Computed values

Rb6BaI8 (Fm-3m) by HSE → calculated smallest direct gap 5.05 eV, calculated SOC-corrected band gap 4.71 eV, calculated minimum direct band gap with spin-orbit coupling 4.71 eV
CsAs4F13 (I-4) by GW (G₀W₀@r2SCAN) → calculated smallest direct gap 9.39 eV, spectral weight of the quasiparticle peak at the VBM 0.81, renormalisation factor Z at the conduction-band minimum 0.85, calculated SOC-corrected band gap 9.18 eV, calculated minimum direct band gap with spin-orbit coupling 9.38 eV
TlBiP2S6 (P21) by HSE → calculated smallest direct gap 2.71 eV, calculated SOC-corrected band gap 1.88 eV, calculated minimum direct band gap with spin-orbit coupling 2.05 eV; vs measured: optical gap = 1.81 eV (at 298 K, by diffuse reflectance)
Fr2TlBiI6 (Fm-3m) by HSE → calculated smallest direct gap 1.49 eV, calculated SOC-corrected band gap 0.16 eV, calculated minimum direct band gap with spin-orbit coupling 0.16 eV
Ba3ThZr2O9 (P-3m1) by HSE → calculated smallest direct gap 5.15 eV, calculated SOC-corrected band gap 4.81 eV, calculated minimum direct band gap with spin-orbit coupling 4.94 eV
scandium oxide (Sc2O3) (R-3c) by HSE → calculated smallest direct gap 6.18 eV, calculated SOC-corrected band gap 6.03 eV; vs measured: Sc2O3 (Ia-3): band gap = 5.9 eV (single crystal), optical gap = 5.65 eV (polycrystal, Tauc analysis of the UV absorption edge)
C7H8N4 (P21212) by HSE → calculated smallest direct gap 5.63 eV, calculated SOC-corrected band gap 5.52 eV
Ba2La4Ti5O18 (R3m) by r²SCAN → calculated smallest direct gap 2.89 eV
Ra2H2Po (I4/mmm) by HSE → calculated smallest direct gap 2.25 eV, calculated SOC-corrected band gap 1.49 eV, calculated minimum direct band gap with spin-orbit coupling 1.52 eV
CoMnPa2O8 (I-4) by HSE → calculated smallest direct gap 2.45 eV, calculated SOC-corrected band gap 2.10 eV
Rb2InMoF6 (Fm-3m) by HSE → calculated smallest direct gap 4.19 eV
Na3BiMg2O6 (C2/m) by GW (G₀W₀@r2SCAN) → calculated smallest direct gap 4.65 eV, spectral weight of the quasiparticle peak at the VBM 0.75, renormalisation factor Z at the conduction-band minimum 0.81, calculated SOC-corrected band gap 4.54 eV, calculated minimum direct band gap with spin-orbit coupling 4.66 eV
K6Pb2O5 (P-1) by HSE → calculated smallest direct gap 3.08 eV, calculated SOC-corrected band gap 3.09 eV, calculated minimum direct band gap with spin-orbit coupling 3.09 eV
CsMoF5 (C2/c) by r2SCAN+U → calculated smallest direct gap 2.44 eV
Sr3NiP2 (Pnma) by HSE → calculated smallest direct gap 0.56 eV, calculated SOC-corrected band gap 0.56 eV, calculated minimum direct band gap with spin-orbit coupling 0.56 eV
thallium tungstate (Tl2WO4) (P-3m1) by r²SCAN → calculated smallest direct gap 3.78 eV, calculated SOC-corrected band gap 3.37 eV
CaSnF6 (R-3) by GW (G₀W₀@r2SCAN) → calculated smallest direct gap 10.91 eV, spectral weight of the quasiparticle peak at the VBM 0.81, renormalisation factor Z at the conduction-band minimum 0.88, calculated SOC-corrected band gap 10.90 eV, calculated minimum direct band gap with spin-orbit coupling 10.90 eV
BaBeUN3 (P21/m) by HSE → calculated smallest direct gap 2.37 eV
Rb2Mg2SeS2 (C2/m) by HSE → calculated smallest direct gap 2.68 eV, calculated SOC-corrected band gap 2.62 eV
Cs2NbCl4F2 (C2/m) by HSE → calculated smallest direct gap 2.56 eV
C7H5AgN4 (P21/c) by HSE → calculated smallest direct gap 4.38 eV, calculated SOC-corrected band gap 4.18 eV
C9H8BrN3O (P-1) by HSE → calculated smallest direct gap 4.26 eV, calculated SOC-corrected band gap 4.17 eV
RaSr3Mn4O12 (P-6m2) by HSE → calculated smallest direct gap 3.46 eV, calculated SOC-corrected band gap 3.38 eV
Ra2SrN2 (P-3m1) by HSE → calculated smallest direct gap 0.44 eV, calculated SOC-corrected band gap 0.00 eV